SnMoSSe$_{3}$ in P3m1, trigonal by rev-vdW-DF2 → density of states within about 0.2 eV of the Fermi level 0.394 states/eV per atom
4H-SiC in P6$_{3}$mc, hexagonal, P63mc symmetry prior to optimization by PW91 → volume 10.7 Å³/atom; vs expt.: SiC (51-layer polytype, R3m): volume = 10.34 Å³/atom (diffraction)
TiSnSSe$_{3}$, isolated sheet, uniaxial strain of -1% parallel to the shortest primitive vector by PET-OMAD-S (machine-learned potential) → energy relative to the unstrained cell 0.662 meV/atom, uniaxial stress, positive in tension -0.560 N/m
wurtzite AlAs by WC (remark: doubtful: it includes the strain energy of another functional's geometry) → formation energy -0.45 eV/atom; vs expt.: AlAs (F-43m): formation enthalpy = -116.3 kJ/mol (298.15 K)
SrVSiO5 in C2/c by PBE+U → net magnetic moment 0.12 μB/atom
GeSi$_{3}$O$_{8}$ in Cmmm, orthorhombic, -1.5% isotropic strain within the (010) plane by rigid-ion Morse (force field) → lowest optical phonon at the zone centre (negative if imaginary) 139.8 cm⁻¹
HfTiO$_{4}$ (hafnium titanium oxide) in I$\bar{4}$m2, tetragonal, biaxially strained by +2.4% in the (001) plane, cell otherwise fixed by PBEsol → hole mass (harmonic mean over directions) 2.452 m_e, energy relative to the unstrained cell 19.62 meV/atom, mean in-plane stress, positive in tension 10.20 GPa
rock-salt YSe, at 1 GPa by PW91 → computed band gap 0.00 eV; vs expt.: YSe (Fm-3m) at ambient pressure: band gap = 0 eV (a metal, no gap)
Au4Ag2Pd3Sb3 in P3m1 by MACE-MPA-0 (machine-learned potential) (remark: without LO-TO splitting) → highest zone-center phonon frequency 204 cm-1
Co5Pt2Cu in P3m1 by PBEsol → net magnetic moment 1.11 μB/atom
FeSi$_{2}$ (iron silicide) in P4/mmm, tetragonal by PBE (remark: without LO-TO splitting) → highest zone-center phonon frequency 541 cm-1
VSi$_{6}$C$_{7}$ in R3m, rhombohedral by PBE → formation energy -0.09 eV/atom
AgAu$_{3}$Se$_{2}$ (silver gold selenide) in R$\bar{3}$m, rhombohedral by PBEsol → formation energy 0.10 eV/atom
NbP (niobium phosphide) in P$\bar{6}$m2, hexagonal by PBEsol → density of states within about 0.2 eV of the Fermi level 0.253 states/eV per atom, mean Fermi velocity 3.136 10⁵ m/s
TiOsP in P-62m by PBEsol → density of states within about 0.2 eV of the Fermi level 0.719 states/eV per atom
CsRbSn$_{2}$Cl$_{6}$ (cesium rubidium tin chloride) in P4/mmm, tetragonal by HSE06@PBE → computed smallest direct gap 1.497 eV
SnSSe, isolated sheet, -1% in-plane biaxial strain by HSE06@PBE (remark: doubtful) → electron affinity 5.06 eV
SnPtS$_{4}$ (tin platinum sulfide) in C2/m, monoclinic by GW (G0W0@PBE) → computed smallest direct gap 2.026 eV
GaAl$_{2}$PAs$_{2}$ in Imm2, orthorhombic by PBE (remark: without LO-TO splitting) → highest zone-center phonon frequency 414 cm-1
In3Ga5N8 in Pm by PBEsol → hole mass (harmonic mean over directions) 0.263 m_e
Fe-Pt-Ni compound FePtNi$_{2}$ in P4mm, tetragonal by PBE → net magnetic moment 1.08 μB/atom
In$_{2}$GaAlSe$_{6}$ (indium gallium aluminum selenide) in R3, rhombohedral, ε_[0001] = +1.5%, uniaxial by PBE → computed band gap 0.00 eV
LuBiAl$_{2}$O$_{6}$ (lutetium bismuth aluminum oxide) in Fm$\bar{3}$m, cubic, at 6 GPa by PBE+D3(BJ) → computed band gap 2.62 eV
La-Zn compound La$_{2}$Zn$_{17}$ in R$\bar{3}$m, rhombohedral by PBE → volume 16.9 Å³/atom; vs expt.: volume = 16.89 Å³/atom (diffraction)